Compound; Symmetry; System; Method; Remark; Result; experimental value
tetragonal PtNiCu₂; #123; -; PBEsol+SOC; doubtful: the average over energy may be far from the value at the Fermi level itself, and can even change the other way; density of states within about 0.2 eV of the Fermi level 1.165 states/eV per atom; -
tetragonal AlAgSiS₄; #82; -; DFT-LDA; -; "elastic constant C13 44.30 GPa; elastic constant C33 73.55 GPa; elastic constant C44 32.48 GPa; Poisson's ratio (Hill average) 0.297; longitudinal speed of sound in a polycrystal 4.790 km/s; transverse speed of sound in a polycrystal 2.573 km/s"; -
Sr2FeTaO6; Fm-3m; -; WC; not the ground state; theoretical band gap 0.00 eV; Sr2FeTaO6 (alloy, Pnma): band gap 2.08 eV (nanostructure, diffuse reflectance)
tetragonal Cu₂LiPSe₄; #121; -; vdW-DF-cx; -; volume 21.6 Å³ per atom; -
monoclinic LiNa₂N₉; #12; -; DFT (PBEsol); -; energy of formation -0.16 eV per atom; -
monoclinic Mn₂Hg₂S₃Te; #6; -; r2SCAN meta-GGA; -; volume 24.9 Å³ per atom; -
NiPtCu8; P4/m; +0.8% biaxial strain in the (001) plane; r2SCAN meta-GGA; doubtful; density of states within about 0.2 eV of the Fermi level 0.428 states/eV per atom; -
tetragonal LaSc₂Ba; #123; -; DFT (PBEsol); -; "elastic constant C44 24.97 GPa; Drude plasma energy (mean over directions) 3.499 eV; Drude plasma energy (in the basal plane) 3.954 eV; Drude plasma energy (along c) 2.337 eV; resistivity times mean free path, ρλ (mean over directions) 13.47 10⁻¹⁶ Ω m²; resistivity times mean free path, ρλ (in the basal plane) 10.70 10⁻¹⁶ Ω m²"; -